Calculated properties

When Fe2Co5Ni3 (P3m1) is calculated with BEEF-vdW (remark: doubtful: it includes the strain energy of another functional's geometry), the formation energy is 0.02 eV/atom.
We ran r²SCAN on CaAuAs (P-6m2) and found that its density of states within about 0.2 eV of the Fermi level is 0.232 states/eV per atom and its mean Fermi velocity is 4.460 10⁵ m/s.
When Ga3In4As4Sb3 (R3m) is calculated with GGA-PBEsol, the formation energy is -0.17 eV/atom.
We ran r²SCAN on Co8RuIr (P3m1) and found that its magnetic moment is 1.43 μB/atom.
We ran WC on B2 PuSe (remark: doubtful: the average over energy may be far from the value at the Fermi level itself, and can even change the other way) and found that its density of states within about 0.2 eV of the Fermi level is 1.697 states/eV per atom and its mean Fermi velocity is 1.045 10⁵ m/s.
We ran TPSS on Ge6SiC (P3m1) (-2.4% biaxial strain in the (0001) plane) and found that its density of states within about 0.2 eV of the Fermi level is 0.088 states/eV per atom.
When unstrained VPt3 (Pm-3m) is measured, the volume is 14.59 Å³/atom (diffraction). We ran r²SCAN on L12 VPt3 (+1% biaxial strain in the (001) plane) and found that its volume is 15.1 Å³/atom.
We ran GGA-PBEsol on a freestanding sheet of TiS2 (+1% biaxial strain in its plane) (remark: without LO-TO splitting) and found that its highest zone-center phonon is 378 cm-1.
When RbBrCl2 (R-3m) (-1% biaxial strain in the (0001) plane) is calculated with rMGGAC (remark: doubtful), the hole mass (harmonic mean over directions) is 2.521 m_e.
We ran GGA-PBEsol on Pt5GaAs (P4/mmm) (remark: doubtful: two programs disagree under PBEsol) and found that its refractive index at 193 nm is 1.903.
When CuGeAsSe (R3m) is calculated with GGA-PBEsol, the volume is 21.5 Å³/atom.
We ran r²SCAN on SrVNiAs2 (I-4m2) and found that its volume is 19.8 Å³/atom.
We ran HSE on Mg2Al2O5 (P63/mmc) (remark: doubtful: it includes the strain energy of another functional's geometry) and found that its formation energy is -2.91 eV/atom.
We ran AM05 on Ru2Co3Si10 (R-3m) (at 10 GPa) and found that its density of states within about 0.4 eV of the Fermi level is 0.332 states/eV per atom.
We ran GGA-PBEsol on MgSc2Rh (P4/mmm) (remark: without LO-TO splitting) and found that its highest zone-center phonon is 241 cm-1.
When CaAg5AlGa (Cmcm) is calculated with r²SCAN-L, the theoretical band gap is 0.00 eV.